rhombohedral strontium gold silicide (SrAu<sub>6</sub>Si) (R-3m, rhombohedral)
functional: HSEsol
computed E<sub>g</sub>: 0.00 eV

hexagonal gadolinium oxysulfide (11-20), 5.7 Å thick film
functional: DFT-HSE06
computed E<sub>g</sub>: 2.86 eV
experiment: bulk Gd2O2S (P-3m1): optical gap = 4.6 eV (roughly, at an unstated temperature)

Sr6S5Se (C2/m)
functional: DFT-HSE06
computed E<sub>g</sub>: 3.37 eV

BiSbV2O8 (I-4)
functional: DFT-PBEsol
computed E<sub>g</sub>: 1.59 eV

rhombohedral LuNaPo<sub>2</sub> (11-20) (R-3m, rhombohedral), 8.8 Å thick film
functional: DFT-HSE06
computed E<sub>g</sub>: 1.95 eV

Ta-Mo compound Ta<sub>5</sub>Mo<sub>2</sub>, (0001) film, ~13 Å slab cut parallel to the {111} planes of the cubic parent structure
functional: DFT-HSE06
computed E<sub>g</sub>: 0.00 eV

rhombohedral strontium platinum oxide (SrPtO<sub>3</sub>) (R-3, rhombohedral)
functional: r²SCAN+rVV10
computed E<sub>g</sub>: 1.77 eV

rhombohedral Ru-Co compound Ru<sub>5</sub>Co (R32, rhombohedral)
functional: HSE12s
computed E<sub>g</sub>: 0.00 eV

tetragonal Sc-Ag compound Sc<sub>2</sub>Ag<sub>3</sub> (110) (I4/mmm, tetragonal), 9.8 Å thick film
functional: DFT-r2SCAN
computed E<sub>g</sub>: 0.00 eV

tetragonal ordered AlSb<sub>0.5</sub>P<sub>0.5</sub> (P-4m2, tetragonal)
functional: PBEsol+D3(BJ)
computed E<sub>g</sub>: 0.48 eV

Nb4WSi3 (I4/mcm)
functional: HISS
computed E<sub>g</sub>: 0.00 eV

MnCO3 (P2/c), (010) surface, 14.3 Å film
functional: DFT-HSE06
remark: not the ground state
computed E<sub>g</sub>: 4.44 eV

tetragonal Nb-Co-Ir compound Nb<sub>2</sub>Co<sub>5</sub>Ir (I4/mmm, tetragonal)
functional: DFT-HSE06
computed E<sub>g</sub>: 0.00 eV

tetragonal AlTlPo<sub>2</sub> (101) (I4/mcm, tetragonal), 10.7 Å thick film
functional: DFT-HSE06
computed E<sub>g</sub>: 1.22 eV

cadmium mercury telluride (Cd<sub>2</sub>HgTe<sub>3</sub>), (100) film, thickness ≈ 14 Å, indexed as {11-20} in the underlying hexagonal cell, S substituted for the outermost Te
functional: DFT-HSE06
computed E<sub>g</sub>: 1.61 eV

hexagonal ordered Ba<sub>0.5</sub>Sr<sub>0.5</sub>Au<sub>2</sub> (P6/mmm, hexagonal)
functional: DFT (LDA)
computed E<sub>g</sub>: 0.00 eV

tetragonal V-W compound VW<sub>2</sub> (001) (I4/mmm, tetragonal), 4.6 Å thick film
functional: DFT-HSE06
computed E<sub>g</sub>: 0.00 eV

WMo2Si6 (Fmmm)
functional: DFT-HSE06
computed E<sub>g</sub>: 0.00 eV

lonsdaleite silicon (10-11), d<sub>slab</sub> = 10.3 Å, hydrogen termination
functional: HSE12s
computed E<sub>g</sub>: 1.46 eV
experiment: bulk Si (4-layer polytype, P63/mmc): band gap = 1.2 eV (optical transmission)

hexagonal lanthanum copper zinc silicide (La<sub>2</sub>CuZnSi<sub>2</sub>) (P-6m2, hexagonal), (11-20) slab, 8.3 Å thick film
functional: DFT-HSE06
computed E<sub>g</sub>: 0.00 eV

tetragonal Rh-Pt compound Rh<sub>2</sub>Pt<sub>3</sub> (101) (I4/mmm, tetragonal), 8.1 Å thick film
functional: DFT-HSE06
computed E<sub>g</sub>: 0.00 eV

cubic Cu-Zn compound Cu<sub>3</sub>Zn (Pm-3m, cubic)
functional: DFT-HSE06
computed E<sub>g</sub>: 0.00 eV

orthorhombic Ag<sub>2</sub>GeSbS<sub>4</sub> (010) (Pmn2<sub>1</sub>, orthorhombic), 12.0 Å thick film
functional: HISS
computed E<sub>g</sub>: 0.00 eV

Y2Rh2Zn (C2/c)
functional: HSE12s
computed E<sub>g</sub>: 0.00 eV

cubic thallium rhenium chloride (Tl<sub>2</sub>ReCl<sub>6</sub>) (Fm-3m, cubic)
functional: DFT-r2SCAN
remark: not the ground state
computed E<sub>g</sub>: 1.58 eV

tetragonal cesium tantalum oxide (Cs<sub>3</sub>TaO<sub>4</sub>) (I-42m, tetragonal), (100) slab, 12.2 Å thick film
functional: HSE12s
computed E<sub>g</sub>: 4.24 eV

tetragonal ordered Ta<sub>0.5</sub>Nb<sub>2.5</sub>In (I4/mmm, tetragonal)
functional: DFT (LDA)
computed E<sub>g</sub>: 0.00 eV

Sc5Si2Te2 (Cmce)
functional: HSE12
computed E<sub>g</sub>: 0.00 eV

monoclinic ordered HfS<sub>1.5</sub>Se<sub>0.5</sub> (P2<sub>1</sub>/m, monoclinic), sheet, 1L
functional: HISS
computed E<sub>g</sub>: 2.05 eV

La2Pd6P (R-3m), (0001) surface, 22.6 Å film
functional: DFT-HSE06
computed E<sub>g</sub>: 0.00 eV

InGa4P5 (R3m), (11-20) surface, 3.9 Å film
functional: DFT-HSE06
computed E<sub>g</sub>: 2.60 eV

VPt2S4Te2 (C2/m), sheet, 1 layer
functional: HSE06+D3(BJ)
computed E<sub>g</sub>: 0.00 eV